r²SCAN predicts that SmTiO3 (Pnma) has a crystal density of 6.85 g/cm³ and an energy above the convex hull of competing phases of 5 meV per atom.

r²SCAN+rVV10 predicts that MnSb2O6 (P42/mnm) has a formation energy per atom of -1.75 eV per atom.

GGA-PBE gives FeSnF6 (R-3, no. 148) a maximum local magnetic moment of 3.45 Bohr magnetons, a magnetisation μ0M of 0.38 T, an unsigned degree of spin polarisation at EF of 92 % and an energy of the lowest non-ferromagnetic order relative to the ferromagnetic state of 6 meV per magnetic atom.

r²SCAN gives Chevrel phase CaMo6S8 a calculated VBM–CBM gap of 0.00 eV. Measurements on CaMo6S8 (R-3) find a band gap of 0 eV (Chevrel phase, a metal, no gap).

HSEsol predicts that Rb3LaI2Br4 (R-3m, no. 166) has a calculated VBM–CBM gap of 4.27 eV.

r²SCAN+rVV10 gives RaPtF6 (R-3m) a V/N of 15.2 Å³ per atom.

r²SCAN+U+rVV10 predicts that BaMn2O4 (P2_1/m, no. 11) has a V/N of 13.8 Å³ per atom.

GGA-PBE gives alpha-TiCu4 a formation energy per atom of -0.09 eV per atom. Measurements on TiCu4 (Pnma) find a formation enthalpy of -27.65 kJ/mol, or -0.05731 eV/atom (calorimetry).

r²SCAN predicts that Li (Fm-3m, no. 225) has a total magnetic moment per atom of 0.00 Bohr magnetons per atom.

r²SCAN+U predicts that MnVReO7 (R3) has a maximum local magnetic moment of 4.05 Bohr magnetons, a magnetisation μ0M of 0.00 T and an energy of the lowest non-ferromagnetic order relative to the ferromagnetic state of -3.2 meV per magnetic atom.

r²SCAN predicts that CaHgPb (P6_3mc, no. 186) has a V/N of 27.9 Å³ per atom. Experiment gives CaHgPb (P63/mmc) a volume of 25.62 Å³/atom (diffraction).

r²SCAN+rVV10 gives NbSeBr (Imm2) a crystal density of 5.88 g/cm³ and a cohesive energy per atom of 4.75 eV per atom.

r²SCAN gives Cs3IO4 (I-43m, no. 217) a total magnetic moment per atom of 0.00 Bohr magnetons per atom.

r²SCAN gives W2Co3Si (P6_3/mmc, no. 194) a V/N of 11.8 Å³ per atom.

r²SCAN gives Fe2CoAs (F-43m) a total magnetic moment per atom of 1.51 Bohr magnetons per atom.

r²SCAN+U gives CsO2 (Immm, no. 71) a crystal density of 3.89 g/cm³. Measurements on CsO2 (tetragonal, I4/mmm) find a density of 3.77 g/cm³ (298 K).

GGA-PBE predicts that SbAsO3 (P2_1/c, no. 14) has a V/N of 20.9 Å³ per atom.

r²SCAN+rVV10 predicts that Ag2BaSiSe4 (I-42m) has a total magnetic moment per atom of 0.00 Bohr magnetons per atom.

HSE06 predicts that Na2Pb2O3 (I213) has a calculated VBM–CBM gap of 1.73 eV.

r²SCAN gives SrCa2WO6 (Pc, no. 7) a crystal density of 5.56 g/cm³, an energy above the convex hull of competing phases of 11 meV per atom and a cohesive energy per atom of 6.15 eV per atom.

GGA-PBE gives YTiSeS (P6_3mc, no. 186) a V/N of 19.4 Å³ per atom.

r²SCAN+rVV10 predicts that Bi2HfO4Se (P4/nbm, no. 125) has a crystal density of 9.96 g/cm³ and a cohesive energy per atom of 5.32 eV per atom.

r²SCAN predicts that Zr2Be3Zn (P63/mmc) has a compression modulus of 112 GPa.

HSEsol predicts that CsLuHf2O6 (P-3m1) has a V/N of 13.4 Å³ per atom.

DD-r²SCANH with spin-orbit coupling gives RbLi2F3 (Cmc21) a DD-r2SCANH minimum direct gap minus fundamental gap of 0.00 eV.

r²SCANh gives Mg5SeS4 (I-4) a calculated direct gap Eg^dir of 4.50 eV, a crystal density of 2.34 g/cm³ and an energy above the convex hull of competing phases of 30 meV per atom.

HSE06 gives LiAsSe2 (Cc) a calculated direct gap Eg^dir of 1.26 eV. In the lab, it shows an optical gap of 1.06 eV (at an unstated temperature).

r²SCAN+U gives Sr13Ni8O16(PO4)8 (C2/m, no. 12) (remark: the magnetic order is undecided) a maximum local magnetic moment of 1.30 Bohr magnetons, a magnetisation μ0M of 0.02 T and an unsigned degree of spin polarisation at EF of 93 %.

r²SCAN gives CrMn (Pm-3m, no. 221) a total magnetic moment per atom of 0.36 Bohr magnetons per atom.

r²SCAN predicts that NaEuS2 (R-3m) has a crystal density of 4.17 g/cm³, a cohesive energy per atom of 4.09 eV per atom and a density of states at the Fermi level of 0.63 per eV per atom.

r²SCAN+D4 predicts that rhombohedral MoSe2 has a formation energy per atom of -0.76 eV per atom. In experiments on MoSe2 (P63/mmc), the formation enthalpy is -234.4 kJ/mol (298 K, fluorine combustion calorimetry).

r²SCAN predicts that U2MoB6 (Pbam, no. 55) has a formation energy per atom of -0.60 eV per atom.